DFT results

According to GGA-PBEsol, WC-type NbN in P-6m2 (at 3 GPa) has a volume of 10.5 Å³ per atom. Experiment gives NbN (P-6m2) at ambient pressure a volume of 10.44 Å³/atom (diffraction).

According to GGA-PBE, Li8Fe3Pt3Si2 in R32 has a lattice constant a of 6.992 Å and a lattice constant c of 15.77 Å.

At the LDA level, zincblende aluminum monophosphide in F-43m (in the GaP lattice) shows a mean electronic relative permittivity of 8.373, a long-wavelength refractive index (mean over directions) of 2.894 and a birefringence (extraordinary less ordinary index) of 0.000. In the lab, unstrained AlP (F-43m) shows an electronic permittivity of 7.54 and a refractive index of 2.95 (at the band-gap energy).

According to r²SCAN, HfLaNaO6Sn in I-4 (+0.8% [110] uniaxial strain) has an electron effective mass of 0.91 electron masses.

According to MACE-MPA-0 (machine-learned potential), N4Ta3W3 in P4mm (+1% [110] uniaxial strain) has a volume of 11.7 Å³ per atom.

At the GGA-PBE level, CoGePt3Si3 in Pm shows a volume of 14.8 Å³ per atom.

At the revPBE+D3(BJ) level, wurtzite beryllium monoxide in P6_3mc (+2.4% isotropic strain within the (10-10) plane) shows an energy relative to the unstrained cell of 13.97 meV/atom and a mean in-plane stress, positive in tension of 11.35 GPa.

At the LAK level, platinum in Fm-3m (-1.2% isotropic strain within the (111) plane) shows a density of states at the Fermi level of 1.935 states/eV per atom, a mean Fermi velocity of 3.998 10⁵ m/s, an energy relative to the unstrained cell of 2.222 meV/atom and a mean in-plane stress, positive in tension of -2.018 GPa.

At the GGA-PBE level, AgAl3Li2O6 in C2/m (under biaxial strain of -2.4% in the (001) plane, other dimensions fixed) shows an electron effective mass of 0.48 electron masses.

According to PET-MAD-S 1.6+D3(BJ) (machine-learned potential), Bi2Sb2Se3Te3 in Cm (-3% biaxial strain in the (001) plane) has an energy relative to the unstrained cell of 8.451 meV/atom and a mean in-plane stress, positive in tension of -1.495 GPa.

At the vdW-DF-cx level, IMg2P in R3m shows a bulk modulus of 27 GPa.

According to MACE-MPA-0 (machine-learned potential), AlGa3P4 in P3m1 (-2% [0001] uniaxial strain) has an energy relative to the unstrained cell of 4.510 meV/atom and a uniaxial stress, positive in tension of -3.436 GPa.

At the MACE-MPA-0+D3(BJ) (machine-learned potential) level, hexagonal lithium iodate (+1% isotropic strain within the (0001) plane) shows a volume of 13.1 Å³ per atom. Experiment gives unstrained LiIO3 (P63) a volume of 13.44 Å³/atom (diffraction).

According to PET-MAD-S 1.6 (machine-learned potential), Ge3Pb2Sn in I-4m2 (+1.5% isotropic strain within the (001) plane) has an energy relative to the unstrained cell of 2.506 meV/atom and a mean in-plane stress, positive in tension of 0.872 GPa.

At the GGA-PBE level, ZB indium monoarsenide (+0.75% isotropic strain within the (110) plane) shows a density of 5.305 g/cm³, a mean distance to the nearest neighbour of 2.678 Å, a shortest distance from As to its first shell of neighbours of 2.678 Å, a longest distance from As to its first shell of neighbours of 2.686 Å and a strain normal to the (110) plane of -0.528 %. Measurements on unstrained InAs (cubic, F-43m) find a density of 5.67 g/cm³ (298 K).

According to revPBE, ScLuO3 in R-3c has a computed band gap of 3.17 eV.

At the r²SCAN+D3(BJ) level, GaN in P63/mmc shows an energy relative to the wurtzite structure of 529.8 meV/atom.

According to r²SCAN+rVV10, ReS2Se2Sn in P3m1 has a density of states at the Fermi level of 0.392 states/eV per atom.

According to GGA-PBE, an isolated sheet of Cl2InTe2Y (remark: doubtful) has an electron affinity of 3.89 eV.

At the HSE06@PBE level, yttrium(III) fluoride in Pnma shows a computed smallest direct gap of 10.04 eV.

At the PBE0@PBE level, α-trisilicon tetranitride in P31c shows a computed band gap of 6.83 eV. In the lab, Si3N4 (P31c) shows an optical gap of 5.6 eV (powder, diffuse reflectance edge).

According to GGA-PBEsol, CsCl-type rubidium chloride (+3.6% [110] uniaxial strain) has an energy relative to the unstrained cell of 2.558 meV/atom and a uniaxial stress, positive in tension of 0.797 GPa.

According to GGA-PBEsol, GaMnNi2 in Fm-3m has a magnetic moment of 0.99 μB per atom. Experiment gives it a saturation moment per atom of 1.05 μB.

At the rev-vdW-DF2 level, AsGa4 in P-43m (in the Ga4P lattice) shows a mean distance to the nearest neighbour of 2.462 Å and a mean distance from the As site to its 4 nearest neighbours of 2.462 Å.

According to GGA-PBEsol, Cd2Hg2SeTe3 in Pm has a computed band gap of 0.00 eV.

According to PBE+U, CdCrO4Zn in P4_322 has a magnetic moment of 0.29 μB per atom.

According to GGA-PBEsol, Au2BrI in R3m has a formation energy of 0.03 eV per atom.

At the GGA-PBE level, an isolated sheet of BiSbSe3 (in-plane strain: +2.4%, biaxial) shows an energy relative to the unstrained cell of 8.049 meV/atom and a mean in-plane stress, positive in tension of 1.853 N/m.

According to LDA, BeAg2SiC2 in P-6m2 (remark: doubtful: it includes the strain energy of another functional's geometry) has a formation energy of 0.70 eV per atom.

At the PET-OMAD-S (machine-learned potential) level, CuLiSb in P6_3mc shows an elastic constant C44 of 18.45 GPa.

According to WC, vacancy-ordered double perovskite cesium hexaiodoplatinate(IV) has a volume of 37.9 Å³ per atom. Experimentally, it has a volume of 40.73 Å³/atom (diffraction).

At the r²SCAN level, Na2PbS4Sr in I-42m shows a density of 3.743 g/cm³, a mean distance to the nearest neighbour of 2.628 Å, a lattice constant a of 7.357 Å, a lattice constant c of 7.689 Å and a mean distance from the Pb site to its 4 nearest neighbours of 2.497 Å.